Calculations on orthorhombic La3AuSi3 in Imm2 with DFT-PBEsol yield a formation energy from the elements of -0.79 eV atom⁻¹.
With DFT-r2SCAN, we obtain for Ir16GaSi15 in Cm a formation energy from the elements of -0.71 eV atom⁻¹.
Calculations on triclinic Hg7In32IrSe24 in P1 with r²SCAN+rVV10 yield a formation energy from the elements of -0.41 eV atom⁻¹.
With r²SCAN+rVV10, we obtain for TlSb in P63mc a formation energy from the elements of 0.15 eV atom⁻¹.
Calculations on triclinic Ni3Fe4(PO4)6 in P-1 with r²SCAN+U yield a formation energy from the elements of -2.13 eV atom⁻¹.
With DFT-r2SCAN, we obtain for monoclinic Ti5Ge4 in P2_1/c (spin-unpolarized) a formation energy from the elements of -0.73 eV atom⁻¹.
Calculations on monoclinic Cd8Si9Sb15 in C2 (spin-unpolarized) with HSEsol yield a formation energy from the elements of 0.06 eV atom⁻¹.
Calculations on orthorhombic Ba3Ti3O8 in Cmcm with DFT-r2SCAN yield a formation energy from the elements of -3.25 eV atom⁻¹.
With r²SCANh, we obtain for monoclinic Ga24GeSi5O48 in P2/m a formation energy from the elements of -2.23 eV atom⁻¹.
With DFT-r2SCAN, we obtain for orthorhombic TlBaAg2Te4 in Cmcm (spin-unpolarized) a formation energy from the elements of -0.67 eV atom⁻¹.
Calculations on orthorhombic V2B3 in Cmcm with DFT-r2SCAN yield a formation energy from the elements of -0.85 eV atom⁻¹. As measured, it has a formation enthalpy of -345.18 kJ/mol (298 K).
Calculations on triclinic Mn4Al11 in P-1 (spin-unpolarized) with DFT-r2SCAN yield a formation energy from the elements of -0.17 eV atom⁻¹. As measured, Mn4Al11 (P-1) has a formation enthalpy of -318.1 kJ/mol.
With r²SCAN+rVV10, we obtain for Ag2HgS2 in C2/m a formation energy from the elements of -0.15 eV atom⁻¹.
Calculations on GdVO4 in I41/amd with DFT-HSE06 yield a formation energy from the elements of -3.11 eV atom⁻¹.
With DFT-PBEsol, we obtain for TiV7 in R-3m a formation energy from the elements of 0.04 eV atom⁻¹.
With DFT-r2SCAN, we obtain for tetragonal ScIrAl5 in P4/mmm a formation energy from the elements of -0.69 eV atom⁻¹.